DFT results

formula	symmetry	case	theory	remark	result	expt.
InPd	P4/mmm	ε_biaxial = +1%, strain plane (001)	PBEsol+SOC	-	average DOS within approximately ±0.4 eV of the Fermi level 0.371 states/eV per atom	-
Zn4CdSSe4	Cm	Sb substituting for Zn (Sb_Zn) (site 1 of 4), 1 out of 12	DFT (LDA)	-	total spin moment m_s of the cell 0.999 μ_B; maximum site-projected spin moment 0.457 μ_B	-
AlFe2B2 MAB phase(100) surface	-	8.7 Å slab	DFT-PBEsol	-	net magnetic moment μ 0.41 μ_B/atom	-
β-cobalt metal(001) surface	-	8.7 Å slab	SevenNet-l3i5 (machine-learned potential)	-	E_surf 2.21 J/m²	Co (Fm-3m): mean surface energy = 2.282 J/m² (high temperature, near melting point)
monoclinic zirconium(IV) oxide(010) surface	-	7.8 Å slab	DFT-r2SCAN	-	electron affinity (EA) 1.26 eV	ZrO2 (phase not stated): electron affinity = 2.4 eV
HfWO4	Cmmm	(010) surface, 3.5 Å film	DFT-PBE	-	mean NN distance 2.004 Å; distance between the top and bottom atomic planes of the slab 2.442 Å; min. internuclear distance 1.960 Å	-
rocksalt indium mononitride	-	-	DFT-PBE	doubtful	average DOS within approximately ±0.4 eV of the Fermi level 0.051 states/eV per atom	-
zircon-type lutetium(III) phosphate(110) surface	-	4.8 Å slab	PBE+D3	-	E_vac − E_VBM 7.30 eV	-
Sn4RbCsCl5Br5	P1	-	DFT-PBEsol	doubtful	electron effective mass m* 0.46 m_0	-
SnGeO4	Pmn21	neutral Sn vacancy, 24-atom cell	mBJ	doubtful	calculated largest gap near E_F 1.073 eV	-
TiHfSrBaO6	I-4	Sb substituting for Ti (Sb_Ti), 1 out of 4	DFT-PBEsol	-	unit-cell parameter a 5.711 Å; c 8.119 Å; average nearest-neighbor distance at the 6-coordinate dopant site 1.984 Å; atomic volume change ΔΩ/Ω_0 1.228 %	-
NaKGeAs2	C2	-	DFT-PBE	-	unit-cell parameter a 9.502 Å; length of lattice vector b 12.93 Å; c 6.651 Å; density 3.229 g/cm³; mean NN distance 2.794 Å; average distance from Ge to its 4 nearest neighbors 2.488 Å	-
Hf4CN	Cmmm	-	DFT-PBE	-	average DOS within approximately ±0.2 eV of the Fermi level 0.466 states/eV per atom	-
HfZr2TiO8	P2	As substituting for O (site 4 of 4), 12.5% As	DFT-PBEsol	doubtful	total spin moment m_s of the cell 0.200 μ_B; maximum site-projected spin moment 0.052 μ_B	-
face-centered tetragonal indium metal(001) surface	-	6.5 Å slab	DFT-PBE	doubtful	average DOS within approximately ±0.2 eV of the Fermi level 0.579 states/eV per atom	-
Cu4BrCl3	P-43m	-	PBE+SOC	-	calculated band-gap energy 0.47 eV	-
AlInSb2	P3m1	-	DFT-r2SCAN	-	calculated largest gap near E_F 0.840 eV; calculated highest occupied to lowest unoccupied eigenvalue gap 0.840 eV	-
GaIn2SbAs2	P3m1	Si substituting for Ga (Si_Ga) (next to 3 As and 1 Sb), 1 out of 6	PW91	-	calculated highest occupied to lowest unoccupied eigenvalue gap 0.000 eV	-
2H-copper(I) gallium oxide	P63/mmc	neutral Ga-site vacancy (V_Ga), (0001) biaxial strain ε = -1%, 32-atom cell, relative to the pure elements	DFT-PBEsol	doubtful: it includes the strain energy of another functional's geometry	formation energy 7.07 eV	-
SnSiC2	P3m1	-	DFT-PBEsol	-	calculated largest gap near E_F 1.082 eV; calculated highest occupied to lowest unoccupied eigenvalue gap 1.082 eV	-
V	Im-3m	(110) surface, 4.2 Å film	DFT-r2SCAN	-	workfunction 4.77 eV	V (bcc, Im-3m): work function = 4.3 eV (photoelectric emission)
GaAlIn2O6	R3	-	DFT-PBEsol	-	aggregate compressional wave velocity V_P 6.681 km/s; transverse sound velocity v_t of the polycrystalline aggregate 3.627 km/s; Debye characteristic temperature from elastic data 547.6 K	-
Al4TeSe2S	P3m1	Sb substituting for Se (site 1 of 2), 1 in 8	PBE+D3(BJ)	-	unit-cell parameter a 3.820 Å; c 15.97 Å; average nearest-neighbor distance at the 3-coordinate dopant site 2.593 Å; atomic volume change ΔΩ/Ω_0 0.558 %	-
Co2CrFe3O8	R-3m	-	rigid-ion Morse (force field)	not the ground state	polycrystalline shear modulus in the Voigt-Reuss-Hill approximation 72.32 GPa; E_VRH 191.2 GPa; highest Γ-point phonon frequency of the simulation cell 831.9 cm⁻¹; formation energy referenced to the Fd-3m phases of CoFe2O4 and CoCr2O4 0.496 meV/atom; isotropic Poisson ratio (VRH) 0.322; aggregate compressional wave velocity V_P 7.190 km/s	-
Pd12Th3Hf	P-3m1	neutral H interstitial (H_i), 32-atom host supercell, chemical potentials taken from the elemental phases	r2SCAN+D3(BJ)-ATM	-	formation energy 0.63 eV	-
CoMnTi2	P4/mmm	-	DFT-PBEsol	-	bulk modulus B_0 199 GPa	-
Na2HgO2	I4/mmm	(110) surface, 7.4 Å film	HSE06@PBE	-	calculated band-gap energy 3.41 eV	-
GaLiGe	F-43m	-	DFT-r2SCAN	-	polycrystalline shear modulus in the Voigt-Reuss-Hill approximation 42.95 GPa; E_VRH 103.0 GPa; C11 103.0 GPa; C12 34.16 GPa; C44 49.79 GPa; isotropic Poisson ratio (VRH) 0.199	-
GaCsSe3	P21/c	-	DFT (LDA)	-	calculated lowest direct bandgap 1.589 eV	band gap = 2.17 eV (monoclinic, one-dimensional chains with diselenide units, powder, UV/vis diffuse reflectance)
InCuAu(001) surface	Cmcm	6.8 Å slab	DFT-PBE	-	E_surf 0.76 J/m²	-
germanium-I	-	-	DFT-PBE	-	isotropic Poisson ratio (VRH) 0.204; aggregate compressional wave velocity V_P 4.870 km/s; transverse sound velocity v_t of the polycrystalline aggregate 2.968 km/s; Debye characteristic temperature from elastic data 338.5 K	Poisson's ratio = 0.27 (diamond, 300 K), longitudinal speed of sound = 5400 m/s, transverse speed of sound = 3.2 km/s (cubic), Debye temperature = 374 K (compiled low-temperature limit)
Al6As3SbP2	Cm	-	DFT-PBE	doubtful	electron effective mass m* 0.32 m_0	-